First-principles data

Cu4Al3 (space group Immm) by PET-OMat-S (machine-learned potential) (remark: without LO-TO splitting) => top zone-centre optical mode 346 cm⁻¹
ZrGeC2 (space group P3m1) by GGA-PBEsol => atomic volume 14.1 Å³ per atom
LaRh2Zn3 (space group #191) by SevenNet-l3i5 (machine-learned potential) => atomic volume 18.1 Å³ per atom
Ir3RhIn4 (space group #229) by r2SCAN+SOC => mean density of states in a window of roughly ±0.4 eV centred on EF 0.468 states/eV per atom
LiTlO (space group R-3m) by LDA => formation energy -1.39 eV atom⁻¹
Zr4NiCu (space group I422) by mBEEF => atomic volume 18.3 Å³ per atom
ordered In0.5Al0.5P (space group #31) by r²SCAN => atomic volume 23.0 Å³ per atom
TaNb3CN (space group Cm), on the lattice of TaMo3CN by optB88-vdW => theoretical E_gap 0.00 eV
AgAuS2 (space group #12), +2% uniaxial strain along [100] by LDA => mean density of states in a window of roughly ±0.2 eV centred on EF 0.165 states/eV per atom, mean carrier speed at the Fermi energy 4.694 10⁵ m/s, strain energy Es 0.578 meV atom⁻¹, uniaxial normal stress (compression negative) 0.556 GPa
TlPbGaH6 (space group #156) by GGA-PBEsol => theoretical E_gap 0.93 eV
ordered Sc0.25In0.5Al0.25N (space group #166) by DD-PBE0 => theoretical E_gap 2.70 eV
NaSbTe2 (space group #12) by GGA-PBEsol (remark: doubtful: it relaxed to a cell whose proportions differ from the given one's by over 8%) => orientationally averaged electronic relative permittivity εr,∞ 16.27, polarization-averaged long-wavelength refractive index 4.033
Ga3AlAs4 (space group R3m) by r²SCAN => lowest optical phonon frequency at Γ (imaginary shown as negative) 52.92 cm⁻¹, average lattice thermal conductivity at 300 K 34.92 W/m-K, 300 K lattice thermal conductivity (LTC) transverse to the c axis 38.58 W/m-K, mean κ_lat of the monoisotopic crystal at T = 300 K 35.58 W/m-K
NbAl5 (space group #167) by HSE (remark: doubtful: it includes the strain energy of another functional's geometry) => formation energy -0.29 eV atom⁻¹
barium sulphide (space group #194) by r²SCAN => atomic volume 32.6 Å³ per atom [expt.: BaS (Fm-3m): volume = 32.58 Å³/atom (diffraction)]
rhombohedral LaAlO3 (space group R-3c), -0.8% uniaxial strain along [0001] by GGA-PBEsol => theoretical E_gap 3.93 eV [expt.: unstrained LaAlO3 (perovskite, R-3c): band gap = 5.6 eV]